Formula, Space group, System, lab value, Theory, Volume [Å³/atom]
Zn3Au2Pt, P4/mmm, -, -, SG4, 14.9
CoV5, P2/m, -, -, r²SCAN+rVV10, 12.5
YLaRbKTe4, P2/m, +1.6% equibiaxial strain in (001), -, SOGGA, 37.3
Ga2In5P7, I-4m2, -, -, PBEsol, 23.8
Sr2TeBr2, P-3m1, -, -, optB88-vdW, 35.6
IrAuS2, R-3m, -, -, PBEsol, 18.9
zinc-blende ZnTe, -, uniaxial [111] strain of -1.6%, unstrained ZnTe (F-43m): volume = 28.22 Å³/atom (diffraction), r2SCAN, 28.3
CaSr2BN3, P4/mmm, -, -, HSE06, 16.6
SnAgBa, P4/nmm, -, -, PET-OMat-S (machine-learned potential), 32.4
double perovskite strontium aluminum tantalate, -, -, -, r²SCAN+D3(BJ), 11.7
BiAg2AsO6, C2, -, -, PBEsol, 13.6
AlGaInAs3, Cc, -, -, r²SCAN+D3(BJ)-ATM, 24.3
Cu4PtTa, F-43m, -, -, r2SCAN, 12.8
ZnLi2GeS4, I-42m, -, "ZnLi2GeS4 (Pc): volume = 19.84 Å³/atom (296 K, diffraction)", PBEsol+U, 19.4
GaPSe4, P-42c, -, -, HSE06+D3, 28.7
PbMg2SiSb4, I-4, -, -, vdW-DF2, 36.6